First-principles data

TlSbO₄ (#65) | r2SCAN+rVV10 | density: 8.26 g/cm³ | cohesive energy: 4.01 eV/atom
Ti₆MnTeO₁₆ (#65) | r2SCAN+U | largest atomic moment: 4.02 μB | magnetisation: 0.00 T | lead of parallel spins over the best other order: -9.5 meV per magnetic atom
cesium copper nickel oxide Cs₃CuNiO₅ (#12) | r2SCAN | formation energy: -1.17 eV/atom
CeB₂C₂ (#127) | the Hubbard-I limit (on PBEsol, with multiplets scaled to measurement) | f ion's valence in the Hubbard-I limit: 3 | energy to bring an electron from the filled bands into the f shell, in the Hubbard-I limit: 4.1 eV
strontium lutetium nickel oxide Sr₃LuNiO₆ (#167) | r2SCAN | density: 6.55 g/cm³ | energy above competing phases: 2 meV/atom | cohesive energy: 5.65 eV/atom | states at Fermi level: 0.51 per eV per atom
distrontium cuprate (Sr₂CuO₃) (#71) | r2SCAN | largest atomic moment: 0.46 μB | magnetisation: 0.00 T | lead of parallel spins over the best other order: -75 meV per magnetic atom; vs measured: ordered moment = 0.06 μB (orthorhombic chain cuprate, single crystal, for Cu, muon spin rotation and neutron diffraction)
nickel palladium selenide Ni₂PdSe₂ (#139) | r2SCAN | density: 8.14 g/cm³ | energy above competing phases: 20 meV/atom | cohesive energy: 3.97 eV/atom
cesium copper titanium selenide CsCu₃TiSe₄ (#11) | r2SCAN | volume: 25.0 Å³/atom
HoScS3 (R32) | HSE06 (remark: 4f levels left out) | computed least direct gap: 3.11 eV
thallium nickel cobalt chloride Tl₂NiCoCl₆ (#26) | r2SCAN+U+rVV10 | largest atomic moment: 2.65 μB | magnetisation: 0.00 T | lead of parallel spins over the best other order: -8 meV per magnetic atom
Mg3Bi2 (Ia-3), no spin | r2SCAN | volume: 31.2 Å³/atom
KSrIr4Ge4 (P4/mmm), no spin | r2SCAN | bulk modulus: 57 GPa
CH9P2O2N (P1) | r2SCAN+rVV10 | formation energy: -0.51 eV/atom
scandium vanadium nitride ScV₄N₅ (#166) | r2SCAN | formation energy: -1.43 eV/atom
zirconium beryllium phosphide ZrBe₂P₂ (#194) | r2SCAN | net magnetic moment: 0.00 μB/atom
NaAl2F7 (Imma) | r2SCAN | volume: 12.1 Å³/atom
cesium rubidium gold fluoride Cs₂RbAuF₆ (#139) | r2SCAN+rVV10 | formation energy: -2.33 eV/atom
tantalum sulfide Ta₂S₃ (#162) | r2SCAN | net magnetic moment: 0.00 μB/atom
tetragonal calcium titanate (#140) | HSE06 | computed least direct gap: 3.86 eV; vs measured: CaTiO3 (orthorhombic perovskite, Pnma): smallest direct gap = 3.5 eV (Gamma-Gamma, approximate)
ytterbium zirconium fluoride YbZrF₆ (#225) | PBE0 | volume: 20.5 Å³/atom
GdFeN₆H₁₂ (#2) | r2SCAN+rVV10 | volume: 7.6 Å³/atom
manganese cobalt nickel germanide Mn₄CoNiGe₄ (#31) | r2SCAN | volume: 14.3 Å³/atom
strontium scandium ruthenium oxide Sr₂ScRuO₆ (#87) | r2SCAN | formation energy: -2.77 eV/atom
cesium tin iodide CsSn₂I₅ (#65) | r2SCAN+rVV10 (remark: without LO-TO splitting) | highest zone-center phonon frequency: 111 cm-1
intermetallic Mn₂Ni₂AuSn₂ (#115) | r2SCAN | volume: 16.9 Å³/atom
TeO3 (Imma) | r2SCAN | density: 5.99 g/cm³ | energy above competing phases: 51 meV/atom | cohesive energy: 3.58 eV/atom; vs measured: TeO3 (R-3c): density = 5.1 g/cm³
strontium selenate (SrSeO₄) (#63) | r2SCAN | net magnetic moment: 0.00 μB/atom
LiV2O5 (Cm) | r2SCAN+U | computed band gap: 0.84 eV
potassium scandium oxide K₂Sc₄O₇ (#162) | PBE | net magnetic moment: 0.00 μB/atom
LiMn₂O₆H₃ (#8) | r2SCAN | formation energy: -1.71 eV/atom
manganese vanadium oxide Mn₄VO₅ (#12) | r2SCAN+U | energy above competing phases: 31 meV/atom
intermetallic ZrTi₂Nb₆ (#139) | PBE | volume: 18.5 Å³/atom